Crystal	Symmetry	Method	Volume per atom [Å3/atom]	measured
LiBaPd2Ge2	P-3m1	r2SCAN	20.7	-
Mg14CrGa intermetallic	No. 187	r2SCAN	21.4	-
Ba2Mg5In3	Ibam	r2SCAN	30.2	-
cobalt iron germanide Co2FeGe	No. 123	r2SCAN	11.7	-
CrRh6Pd intermetallic	No. 123	r2SCAN	13.8	-
Ta5Fe	P4/mmm	r2SCAN	16.9	-
potassium thallium uranium sulfide K3Tl2US6	No. 2	r2SCAN+rVV10	27.1	-
Cs2TlRuOF5	No. 107	r2SCAN	19.8	-
PtGeTe	No. 31	r2SCAN	21.6	-
Na6CeO5	I4mm	r2SCAN	14.1	-
strontium silver oxide Sr6Ag2O	No. 14	r2SCAN	34.5	-
ScInSn	P21/c	r2SCAN	23.8	-
vanadium oxide V2O3	No. 2	r2SCAN+U	10.7	V2O3 (R-3c): volume 9.86 Å³/atom (diffraction)
Li3ReO4	P2/c	r2SCAN	8.5	-
aluminum sulfide AlS	No. 44	r2SCAN	23.4	-
rubidium palladium gold oxide Rb5PdAuO2	No. 123	r2SCAN+rVV10	31.7	-
Ni(H3PO4)2(H2PO4)2	No. 2	r2SCAN+U+rVV10	9.2	-
La4SbSe2S	No. 74	r2SCAN+rVV10	29.1	-
cesium cerium yttrium sulfide Cs2CeY2S6	No. 12	r2SCAN+rVV10	31.3	-
tin selenide SnSe	No. 160	r2SCAN+rVV10	27.0	SnSe (Fm-3m): volume 27.27 Å³/atom (diffraction)
Cu5Ge2S7	No. 5	r2SCAN	18.1	-
LaCu6Au6 intermetallic	No. 71	r2SCAN	16.0	-
ThIBr	No. 11	r2SCAN+rVV10	33.0	-
Sr2Ti2SbAsOF2	No. 107	r2SCAN	18.7	-